Na2Li2NpO5 [Cm], (010) surface, 9.0 Å film | DFT (r2SCAN) | ionization energy: 3.80 eV
monoclinic PbCdI₄ [C2/m], sheet, layer count 1 | vdW-DF-cx | directional harmonic mean hole mass ⟨1/mh*⟩⁻¹: 0.834 mₑ
VRh3 [Pm-3m], Co substituting for V, 1 in 8 | DFT (r2SCAN) | substitution energy E_sub: 1.72 eV
SrSbS2I [P21/m], (010) surface, 13.1 Å film | HISS | calculated E_gap: 2.85 eV
tetragonal ordered Mg₀.₇₅Cd₀.₂₅Te [P4̄m2], Bi substitutional on Te (next to 2 Cd and 2 Mg), 1-in-16 replacement | TASK (remark: doubtful) | calculated widest band gap in the vicinity of the Fermi level: 2.626 eV; vs experimental value: Mg0.75Cd0.25Te (alloy, F-43m): band gap 2.8 eV (film)
trigonal ordered Mg₀.₃₇₅Cd₀.₂₅Zn₀.₃₇₅O [P3m1], neutral Mg monovacancy (site 1 of 3), pure-element reservoirs, 48-atom supercell | DFT (r2SCAN) | defect formation enthalpy ΔHf: 8.67 eV
monoclinic NiV₂S₄ [C2/m], (010) surface plane, 7.9 Å thick film | DFT (r2SCAN) | surface energy: 0.69 J/m²
monoclinic PtTe₂ [C2/m], sheet, 2L | r2SCAN+D3(BJ) (remark: doubtful: the gap is so narrow that the bands may be crossed or inverted) | calculated minimum direct band gap: 0.973 eV; vs experimental value: PtTe2 (1T monolayer, P-3m1): band gap 0.51 eV (monolayer, film, scanning tunneling spectroscopy)